With hybrid DFT (HSE06), we obtain for F6InLiRb2 [Fm-3m, No. 225] (remark: without LO-TO splitting) a highest optical phonon frequency at Γ of 492 cm-1.
With hybrid DFT (HSE06), we obtain for Cu2HgSSeSiTe2 [Cm, No. 8] a calculated E_g of 1.1 eV.
With SCAN, we obtain for GaIO6Pb [P312, No. 149] (under biaxial strain of +1% in the (0001) plane) a strain energy per atom of 2.122 meV atom⁻¹ and an average in-plane stress (tensile positive) of 2.801 GPa.
Calculations on HfSe2 [R-3m, No. 166] with DFT (LDA) yield a cell volume per atom of 24 Å3/atom.
Calculations on Cd2Si2AsP3 [C2] with mTASK yield a calculated E_g of 2.3 eV.
Calculations on Ag2CuW [P4/mmm, No. 123] with LAK yield a cell volume per atom of 16 Å3/atom.
With HSE12, we obtain for rock-salt PbSe [Fm-3m, No. 225] a cell volume per atom of 29 Å3/atom. Experiment gives it a volume of 28.71 Å³/atom (diffraction).
Calculations on zinc-blende GaN (ε_[111] = -1.5%, uniaxial) with GLLB-SC yield a calculated E_g of 2.9 eV. In experiments on unstrained GaN (F-43m), the band gap is 3.28 eV.
Calculations on RuB2-type B2Os with DFT (PBEsol) yield a density of states within about 0.2 eV of the Fermi energy of 0.205 states/eV per atom, an intraband plasma frequency ω_p (isotropic average) of 4.561 eV and a ρ × λ (directional average) of 15.20 10⁻¹⁶ Ω m².
Calculations on NbTi3Si2Ge2 [Pmmm] with DFT (PBEsol) yield an incompressibility of 141 GPa.
Calculations on YTaO4 [I-4m2] with SCAN+rVV10 yield an E_f of -3.5 eV/atom. Measurements on YTaO4 (M' monoclinic, P2/c) find a formation enthalpy of -2067 kJ/mol, or -3.571 eV/atom (powder, 298 K, oxide melt solution calorimetry with literature oxide enthalpies).
Calculations on Al2PtRhTi2 [P-6m2, No. 187] with hybrid DFT (HSE06) yield an E_f of -1.0 eV/atom.
Calculations on ordered Mg0.6Hg0.4O [C2/m, No. 12] with DFT (PBEsol) yield a density of states within about 0.2 eV of the Fermi energy of 0.144 states/eV per atom, an arithmetic mean of the Voigt and Reuss shear moduli of 25.42 GPa, a VRH-averaged elastic modulus E of 71.73 GPa, a Poisson's ratio ν_H in the Hill approximation of 0.411, a polycrystalline longitudinal sound velocity of 4.556 km s⁻¹ and a speed of sound (shear waves, polycrystal) of 1.774 km s⁻¹.
With MACE-MPA-0 (machine-learned potential), we obtain for ZrRuNiZn [F-43m] an incompressibility of 162 GPa.
With hybrid DFT (HSE06), we obtain for LiOsSiV [F-43m, No. 216] a calculated lowest direct bandgap of 1.613 eV.
With GAM, we obtain for NbNi2TiZn2 [P-3m1, No. 164] (20 GPa) (remark: doubtful) a density of states within about 0.2 eV of the Fermi energy of 0.419 states/eV per atom.
With HISS+SOC, we obtain for rock-salt LaO [Fm-3m] a density of states within about 0.2 eV of the Fermi energy of 0.395 states/eV per atom and an average Fermi velocity of 9.179 10⁵ m/s.
Calculations on CsH4K3O4 [P1, No. 1] with DFT (PBEsol) yield a static relative permittivity of 11.
With r2SCAN+SOC, we obtain for Sr4ZrPb3O12 [P-1] a cell volume per atom of 14 Å3/atom.
Calculations on Ba2Cl2HgO2 [C2/m, No. 12] with SCAN+rVV10 yield an E_f of -2.4 eV/atom.
With r2SCAN+D4, we obtain for CuF6GaK2 [C2/m, No. 12] a lowest ω_opt(Γ) (< 0 if imaginary) of -50.54 cm-1, an average high-frequency dielectric constant of 2.015 and a n_avg (long-wavelength limit, mean over directions) of 1.420.
With rSCAN, we obtain for Br6KPb2Tl [R3, No. 146] a calculated lowest direct bandgap of 2.802 eV.
Calculations on InO4ScZn [Imma, No. 74] with DFT (r2SCAN) yield an E_f of -2.5 eV/atom.
Calculations on AsIn4PSb2 [P-4m2, No. 115] with rSCAN yield a calculated E_g of 0.0 eV.